Simulation summary

As measured, unstrained NiF2 (tetragonal, P42/mnm) has an ordered moment of 2 μB (for Ni, 23 K). We ran DFT-PBEsol on rutile NiF2 (under biaxial strain of +0.8% in the (001) plane) and found that its hole mass (harmonic mean over directions) is 5.967 m_e, its largest spin moment on one atom is 1.565 μB, its energy relative to the unstrained cell is 0.786 meV/atom and its mean in-plane stress, positive in tension is 1.347 GPa.
When Bi2 Co1 Mn1 V2 [R3m] is calculated with DFT-PBE (remark: doubtful: the gap is so narrow that the bands may be inverted), the hole mass (harmonic mean over directions) is 0.895 m_e.
When Ge1 N4 Si2 [R3m] (+2.4% strain along the [1-100] axis, no transverse cell relaxation) is calculated with GFN1-xTB (tight binding) (remark: doubtful), the hole mass (harmonic mean over directions) is 3.010 m_e.
We ran GLLB-SC on Pb1 S4 Si1 [I-4] (at p = 6 GPa) and found that its hole mass (harmonic mean over directions) is 0.238 m_e.
When N11 Si6 Y3 [P4bm] (+3% (001) biaxial strain, out-of-plane dimension fixed) is calculated with DFT (r2SCAN), the hole mass (harmonic mean over directions) is 1.904 m_e, the energy relative to the unstrained cell is 25.75 meV/atom and the mean in-plane stress, positive in tension is 11.36 GPa.
When InGaAl2O6 [Cm] (+0.5% uniaxial strain along [100]) is calculated with DFT-PBE (remark: doubtful), the hole mass (harmonic mean over directions) is 3.797 m_e.
When ordered W0.25Mo0.75SSe [Pm] (under biaxial strain of +2% in the (001) plane) is calculated with rev-vdW-DF2, the hole mass (harmonic mean over directions) is 0.802 m_e, the energy relative to the unstrained cell is 10.78 meV/atom and the mean in-plane stress, positive in tension is 4.521 GPa.
In experiments on Mn1 O2 (P42/mnm), the ordered moment is 2.34 μB (for Mn). When Mn1 O2 [P42nm] is calculated with rSCAN, the hole mass (harmonic mean over directions) is 1.816 m_e and the largest spin moment on one atom is 2.727 μB.
When Mg1 O3 Sn2 [P3m1] is calculated with DFT-PBE (remark: doubtful: the gap is so narrow that the bands may be inverted), the hole mass (harmonic mean over directions) is 1.813 m_e.
We ran DFT-PBE on beta-Si3N4 [P63/m] and found that its hole mass (harmonic mean over directions) is 1.039 m_e.
When CaTiO3 [P4mm] (on the lattice of PbTiO3) is calculated with GLLB-SC (remark: doubtful), the hole mass (harmonic mean over directions) is 1.774 m_e.
When delafossite CuTaN2 [R-3m] is calculated with DFT-PBE, the hole mass (harmonic mean over directions) is 0.331 m_e.
We ran DFT-PBE on Sr2ZrTiO6 [P4/mmm] (at 5 GPa) (remark: doubtful) and found that its hole mass (harmonic mean over directions) is 1.296 m_e.
When Al1 B1 N2 [P-4m2] is calculated with RPBE+D3 (remark: doubtful), the hole mass (harmonic mean over directions) is 0.727 m_e.
We ran rSCAN on Ba1 O9 Sn1 Sr2 Ti2 [P3m1] (under biaxial strain of +2% in the (11-20) plane) and found that its hole mass (harmonic mean over directions) is 1.264 m_e.
When orthorhombic Ag2SO4 (under biaxial strain of -1% in the (100) plane) is calculated with DFT (r2SCAN), the hole mass (harmonic mean over directions) is 1.365 m_e, the energy relative to the unstrained cell is 0.794 meV/atom and the mean in-plane stress, positive in tension is -0.772 GPa.
We ran DFT-PBEsol on Mg3 Mn1 O4 [C2/m] (remark: doubtful) and found that its hole mass (harmonic mean over directions) is 2.189 m_e.
When La2 Na2 O10 Si3 [I4/mmm] (under biaxial strain of -2.4% in the (001) plane) is calculated with DFT (r2SCAN), the hole mass (harmonic mean over directions) is 1.163 m_e, the energy relative to the unstrained cell is 15.77 meV/atom and the mean in-plane stress, positive in tension is -10.29 GPa.
We ran DFT-PBE on ZrSiO4 [Imm2] (on the lattice of GeSiO4) (remark: doubtful) and found that its hole mass (harmonic mean over directions) is 1.931 m_e.
When B7 N8 Sc1 [Cm] is calculated with DFT (LDA) (remark: doubtful), the hole mass (harmonic mean over directions) is 1.620 m_e.
We ran DFT (LDA) on a sheet of CdZnCl4 (remark: doubtful) and found that its hole mass (harmonic mean over directions) is 0.925 m_e.
We ran DFT-PBEsol on Ge1 N2 O1 Si1 [Cc] (remark: doubtful) and found that its hole mass (harmonic mean over directions) is 5.399 m_e.
When ordered SrHf0.5Zr0.5O3 [P4/mmm] is calculated with AM05 (remark: doubtful), the hole mass (harmonic mean over directions) is 1.234 m_e.
We ran DFT-PBE on Al2 N3 Y1 [Cmc21] (-1% [010] uniaxial strain) and found that its hole mass (harmonic mean over directions) is 1.254 m_e.
We ran DFT (r2SCAN) on Sc2O3 [R3m] (+2.4% uniaxial strain along [11-20]) and found that its hole mass (harmonic mean over directions) is 1.013 m_e.
When Ge7 Si5 [P3m1] is calculated with SCAN (remark: doubtful: the gap is so narrow that the bands may be inverted), the hole mass (harmonic mean over directions) is 0.112 m_e.
We ran mBJ on O6 Pb2 Sn1 Ti1 [P4/mmm] and found that its hole mass (harmonic mean over directions) is 0.652 m_e.
We ran DFT-PBE on ordered BaZr0.5Ti0.5O3 [P4mm] (remark: doubtful) and found that its hole mass (harmonic mean over directions) is 1.226 m_e.
When Ge1 Mg6 Se8 Zn1 [C2/m] is calculated with DFT-PBE, the hole mass (harmonic mean over directions) is 0.667 m_e.
We ran LAK on ordered Ba0.5Sr0.5ZrO3 [Pmm2] (under biaxial strain of -0.75% in the (001) plane) (remark: doubtful) and found that its hole mass (harmonic mean over directions) is 1.340 m_e.
When Cl4 Ti1 [P2/c] (using the HfCl4 cell parameters) is calculated with DFT (LDA) (remark: doubtful), the hole mass (harmonic mean over directions) is 1.762 m_e.
When In3GaAlP5 [R3m] is calculated with DFT-PBEsol, the hole mass (harmonic mean over directions) is 0.186 m_e.